When AlGe2V (R3m, No. 160) (at p = 20 GPa) is calculated with PET-MAD-S 1.6 (machine-learned potential) (remark: doubtful), the mean atomic volume is 13 Å³ per atom.
When HgZrTa2O8 (Cm) is calculated with DFT (PBE), the conduction-band effective mass is 0.78 m_0.
We ran DFT-LDA on AsClTi (P3m1, No. 156) and found that its directionally averaged hole effective mass (harmonic mean) is 1.463 m_0, its isotropic shear modulus μ (Hill approximation) is 26.46 GPa, its isotropic Young's modulus in the Voigt–Reuss–Hill (VRH) scheme is 64.88 GPa, its elastic stiffness constant C11 is 117.0 GPa and its elastic stiffness constant C12 is 28.49 GPa.
We ran HSE06+D3(BJ) on a sheet of SnGeTe4 (remark: doubtful: this k-mesh is coarse for a metal) and found that its WF is 5.2 eV.
When rocksalt scandium monosulfide (Fm-3m, No. 225) (+4.5% biaxial strain in (111), no Poisson relaxation) is calculated with DFT (PBE), the average nearest-neighbor distance is 2.690 Å, the smallest first-neighbour distance of scandium is 2.690 Å and the largest Sc–ligand distance in the first coordination shell is 2.690 Å.
When Fe3Y (R-3m, No. 166) (+1% equibiaxial strain in (0001)) is calculated with DFT (PBEsol), the mean atomic volume is 14 Å³ per atom.
When HfNb2V3N6 (P3m1) is calculated with DFT (PBE), the mean atomic volume is 10 Å³ per atom.
We ran DFT (PBEsol) on Cr2Pt2SbSn (R3m, No. 160) (remark: not the ground state) and found that its E_f is -0.1 eV per atom.
In experiments on Si0.5Ge0.5 (diamond-type random alloy, Fd-3m), the highest zone-centre phonon is 490 cm⁻¹ (film, 300 K, Raman scattering). We ran GFN1-xTB (tight binding) on SiGe (Pmma) (-3% biaxial strain in the (010) plane) (remark: without LO-TO splitting) and found that its highest Γ-point phonon frequency is 474 cm⁻¹.
We ran DFT (PBEsol) on beta-tridymite silica (remark: doubtful) and found that its directionally averaged hole effective mass (harmonic mean) is 1.450 m_0.
When HfO6Sc2Sr (Imm2, No. 44) (+1.5% equibiaxial strain in (001)) is calculated with DFT (PBE), the conduction-band effective mass is 1.44 m_0.
When K2Na3Br5 (I4/mmm) is calculated with DFT (PBEsol) (remark: without LO-TO splitting), the highest Γ-point phonon frequency is 190 cm⁻¹.
When Bi2GeS2Te2 (R3m, No. 160) is calculated with rVV10, the E_f is -0.1 eV per atom.
We ran DFT (PBEsol) on As4B2Ba3 (P212121, No. 19) (+2% equibiaxial strain in (010)) and found that its calculated bandgap energy is 1.5 eV.
We ran DFT (PBEsol) on La2LuO6Y (P3m1, No. 156) (-3% equibiaxial strain in (0001)) and found that its conduction-band effective mass is 1.45 m_0.
When Ge2Pt2Th (P4/nmm, No. 129) is calculated with r²SCAN+D3(BJ), the E_f is -1.0 eV per atom.
When Ge2Si2TiV (F222, No. 22) (uniaxially strained by +1.6% along [100]) is calculated with r2SCAN meta-GGA, the DOS near EF (about ±0.2 eV) is 0.350 states/eV per atom.
We ran DFT (PBEsol) on a sheet of MoS2 and found that its IP is 5.9 eV.
We ran MACE-MPA-0+D3(BJ) (machine-learned potential) on CdMg2O8Sn5 (Pm, No. 6) (remark: without LO-TO splitting) and found that its highest Γ-point phonon frequency is 570 cm⁻¹.
We ran DFT (PBE) on As6Ga3In4P (R3m, No. 160) (uniaxially strained by -0.5% along [0001]) and found that its mean lateral strain ε_lat is 0.114 %.
When spinel magnesium orthogermanate (-1% equibiaxial strain in (110)) is calculated with PET-MAD-S 1.6+D3(BJ) (machine-learned potential), the strain energy is 2.329 meV per atom and the mean in-plane stress σ∥ (positive = tensile) is -3.789 GPa.
When Al4IrNi2Ru (R-3m, No. 166) is calculated with DFT (PBE), the E_f is -0.7 eV per atom.
We ran PET-MAD-S 1.6 (machine-learned potential) on Cs2F6InRb (Fm-3m, No. 225) (remark: without LO-TO splitting) and found that its highest Γ-point phonon frequency is 504 cm⁻¹.
When ScInO3 (R32) (-1.5% biaxial strain in the (0001) plane) is calculated with MACE-MPA-0 (machine-learned potential), the mean atomic volume is 12 Å³ per atom.